Calculations on Sc₄Pt₂PdNi intermetallic (R3̄m, no. 166) (at 8 GPa) with DFT-PBEsol yield a mean atomic volume of 16 A^3/atom.

With DFT-HSE06, we obtain for MgSiO₃ post-perovskite (+1.2% uniaxial strain along [100]) a mean atomic volume of 8 A^3/atom. When unstrained MgSiO3 (Pbca) is measured, the volume is 10.39 Å³/atom (diffraction).

With HSE06+D3(BJ), we obtain for C₁₀H₁₄O₄Pt (P1̄, no. 2) (at 4 GPa) a mean atomic volume of 8 A^3/atom. Experimentally, C10H14O4Pt (P-1) at ambient pressure has a volume of 9.54 Å³/atom (200 K, diffraction).

Calculations on thortveitite-type Sc₂Ge₂O₇ (C2/m, no. 12) with DFT-PBEsol yield a mean atomic volume of 12 A^3/atom.

With DFT-r2SCAN, we obtain for HfZrAg intermetallic (I4mm, no. 107) a mean atomic volume of 21 A^3/atom.

With DFT-PBEsol, we obtain for Y2NiZn (P21/m) (+0.8% uniaxial strain along [001]) a mean atomic volume of 21 A^3/atom.

With AM05, we obtain for Sc₂CuGa₃ intermetallic (P3m1, no. 156) a mean atomic volume of 17 A^3/atom.

Calculations on Zr₄MoGa intermetallic (P4/mcc, no. 124) with DFT-HSE06 yield a mean atomic volume of 21 A^3/atom.

With DFT-r2SCAN, we obtain for LiLa2RuO6 (C2/m) (-2.4% biaxial strain in the (001) plane) a mean atomic volume of 12 A^3/atom. In the lab, unstrained LiLa2RuO6 (P21/c) shows a volume of 12.20 Å³/atom (diffraction).

With vdW-DF-C09, we obtain for SiH8 (I-4m2) a mean atomic volume of 12 A^3/atom.

With HSE06+D3(BJ), we obtain for TaPtS₄ (tantalum platinum sulfide) (P2/m, no. 10) a mean atomic volume of 19 A^3/atom.

Calculations on Ir₃RuSe₈ (iridium ruthenium selenide) (R3̄, no. 148) with DFT-r2SCAN yield a mean atomic volume of 18 A^3/atom.

With SevenNet-0 (machine-learned potential), we obtain for Ti4InSn (P-6m2) a mean atomic volume of 19 A^3/atom.

Calculations on Pd6Cu2B (Fm-3m) (+3% biaxial strain in the (001) plane) with MACE-MPA-0 (machine-learned potential) yield a mean atomic volume of 14 A^3/atom.

Calculations on CdSe (P63/mmc) with DFT-r2SCAN yield a mean atomic volume of 23 A^3/atom. Measurements on CdSe (P63mc) find a volume of 28.05 Å³/atom (diffraction).

With DFT (LDA), we obtain for WTiS4 (P-6m2) a mean atomic volume of 17 A^3/atom.

With SevenNet-0 (machine-learned potential), we obtain for HgBe₇S₅Se₃ (P3m1, no. 156) a mean atomic volume of 17 A^3/atom.

With DFT-r2SCAN, we obtain for MnFeSi₂ (manganese iron silicide) (Fm3̄m, no. 225) a mean atomic volume of 10 A^3/atom.

With DFT-r2SCAN, we obtain for Ti₂CrIr₂CuGa₂ (P4̄m2, no. 115) (P-4m2 order with 100% unlike pairs) a mean atomic volume of 14 A^3/atom.

Calculations on C₂₈H₁₆N₂ (C2/c, no. 15) (at 4.5 GPa) with vdW-DF3-opt2 yield a mean atomic volume of 8 A^3/atom. In the lab, C28H16N2 (C2/c) at ambient pressure shows a volume of 10.38 Å³/atom (190 K, diffraction).

Calculations on ScPd₅In₂ intermetallic (I4/mmm, no. 139) with DFT-r2SCAN yield a mean atomic volume of 17 A^3/atom.

With DFT-HSE06, we obtain for CaCdNb₄O₁₂ (calcium cadmium niobium oxide) (C2/m, no. 12) a mean atomic volume of 13 A^3/atom.

With DFT-r2SCAN, we obtain for CsAlTe₂ (cesium aluminum telluride) (Immm, no. 71) (at 2 GPa) a mean atomic volume of 37 A^3/atom.

Calculations on C22F14 (P21/c) (-3% biaxial strain in the (010) plane) with r²SCAN+rVV10 yield a mean atomic volume of 10 A^3/atom. As measured, unstrained C22F14 (P21/c) has a volume of 11.07 Å³/atom (173 K, diffraction).